2H-Ag, [11̄00] axis strained by +3%, remaining dimensions unchanged by PBEsol => mean distance to the nearest neighbour 2.872 Å, shortest distance from Ag to its first shell of neighbours 2.872 Å, longest distance from Ag to its first shell of neighbours 2.936 Å
tetragonal Bi₂YO₄I (space group P4/mmm, No. 123) by PBEsol => lowest optical phonon at the zone centre (negative if imaginary) 58.35 cm⁻¹, mean lattice thermal conductivity at 300 K 6.166 W/(m K), lattice thermal conductivity across the c axis at 300 K 8.630 W/(m K), mean lattice thermal conductivity at 300 K with a single isotope of each element 6.167 W/(m K)
α′-InAg₃ (space group Pm3̄m, No. 221), (001)-plane biaxial strain: -1% by r2SCAN (remark: doubtful: the k-mesh, or the interpolation on it, may be too coarse) => volume 18.4 Å³/atom; vs lab value: unstrained InAg3 (Pm-3m): volume 17.79 Å³/atom (diffraction)
tetragonal TaHfC₂ (space group P4/nmm, No. 129) by PBEsol => formation energy -0.85 eV/atom
Al (space group Fm-3m), +1% uniaxial strain along [110] by PBE => density of states within about 0.2 eV of the Fermi level 0.387 states/eV per atom, mean Fermi velocity 14.91 10⁵ m/s, Drude plasma energy (mean over directions) 12.45 eV, resistivity times mean free path, ρλ (mean over directions) 5.005 10⁻¹⁶ Ω m²; vs lab value: unstrained Al (Fm-3m): plasma energy 14.9 eV, product of resistivity and mean free path 7.6 10⁻¹⁶ Ω m² (single crystal, by Fuchs' model, residual resistivity against thickness)
trigonal Al₂InP₃ (space group P3m1, No. 156) by r²SCAN+D3(BJ) => calculated band gap 1.54 eV
TaMoN (space group P3m1) by PBEsol => formation energy -0.58 eV/atom
rhombohedral In₂Li₃ (space group R3̄m, No. 166) by PBEsol => lattice constant a 4.695 Å, lattice constant c 14.46 Å, density 4.521 g/cm³, mean distance to the nearest neighbour 2.817 Å; vs lab value: a = 4.748, c = 14.74 Å (diffraction)